First-principles data

With r²SCAN, we obtain for Ni2InO4 [Fd-3m] a mean atomic volume of 10.9 Å^3/atom.
When K2Sn2O3 (R-3m) is measured, the volume is 21.28 Å³/atom (diffraction). Calculations on K$_2$Sn$_2$O$_3$ [P4$_1$2$_1$2] with r2SCAN+rVV10 yield a mean atomic volume of 20.6 Å^3/atom.
Calculations on IrMoO$_4$ [P2/c] with r2SCAN+U yield a mean atomic volume of 11.0 Å^3/atom.
With r²SCAN, we obtain for Mn$_3$Pt$_4$Al [P4/mmm] a mean atomic volume of 14.7 Å^3/atom.
Calculations on Rb$_2$TeSe [Pmmn] with r2SCAN+rVV10 yield a mean atomic volume of 44.1 Å^3/atom.
With PBEsol, we obtain for Pa$_2$CuAu$_3$ [Fmmm] a mean atomic volume of 19.1 Å^3/atom.
Calculations on NiPt$_3$Si$_4$ [P2$_1$/m] with PBEsol yield a mean atomic volume of 14.2 Å^3/atom.
Experimentally, Ca2Ta2O7 (Fd-3m) has a volume of 12.67 Å³/atom (diffraction). Calculations on calcium pyrotantalate (Ca$_2$Ta$_2$O$_7$) [P2$_1$] with r²SCAN yield a mean atomic volume of 12.8 Å^3/atom.
With SCAN, we obtain for Ba$_2$LuAgO$_3$Te [P4/nmm] a mean atomic volume of 20.8 Å^3/atom.
With r²SCAN, we obtain for Ti$_2$SiB$_2$ [P6$_3$/mmc] a mean atomic volume of 11.3 Å^3/atom.
Experimentally, SiC (24-layer polytype, R3m) has a volume of 10.37 Å³/atom (diffraction). With r²SCAN, we obtain for 4H-silicon carbide [P6$_3$mc] a mean atomic volume of 10.3 Å^3/atom.
With PBEsol, we obtain for ScHf$_6$TaGe$_{16}$ [C2] a mean atomic volume of 17.2 Å^3/atom.
Calculations on cubic perovskite thallium magnesium fluoride with r²SCAN yield a mean atomic volume of 13.6 Å^3/atom.
With r²SCAN, we obtain for Y$_2$PdZn$_{16}$ [R3m] a mean atomic volume of 15.5 Å^3/atom.
With r2SCANh, we obtain for ZnSi$_2$N$_2$ [Pbca] a mean atomic volume of 15.5 Å^3/atom.
Calculations on PrErS$_3$ [P2$_1$/m] with r²SCAN yield a mean atomic volume of 23.2 Å^3/atom.
With r²SCAN, we obtain for La2Ru [Pnma] a mean atomic volume of 27.9 Å^3/atom.
With r²SCAN, we obtain for PrFeGe$_2$ [P$\bar{1}$] a mean atomic volume of 19.7 Å^3/atom.
Measurements on Fe2As (P4/nmm) find a volume of 13.10 Å³/atom (diffraction). With OFR2, we obtain for diiron arsenide (Fe$_2$As) [P$\bar{6}$2m] a mean atomic volume of 12.2 Å^3/atom.
With r²SCAN, we obtain for WCo6Al [Fm-3m] a mean atomic volume of 11.4 Å^3/atom.
In the lab, AgBiS2 (P-3m1) shows a volume of 22.79 Å³/atom (diffraction). Calculations on silver bismuth disulfide (AgBiS$_2$) [P6$_3$mc] with r²SCAN yield a mean atomic volume of 24.6 Å^3/atom.
Calculations on Gd$_3$Lu$_5$Sc$_2$H$_{10}$O$_{10}$ [P$\bar{4}$m2] with HSE06 yield a mean atomic volume of 11.5 Å^3/atom.
Experimentally, MgSiO3 (P21/c) has a volume of 10.41 Å³/atom (diffraction). With HSE06, we obtain for clinoenstatite (magnesium metasilicate) a mean atomic volume of 10.5 Å^3/atom.
Calculations on CsB$_4$CN$_3$ [P6$_3$/mmc] with r²SCAN yield a mean atomic volume of 15.1 Å^3/atom.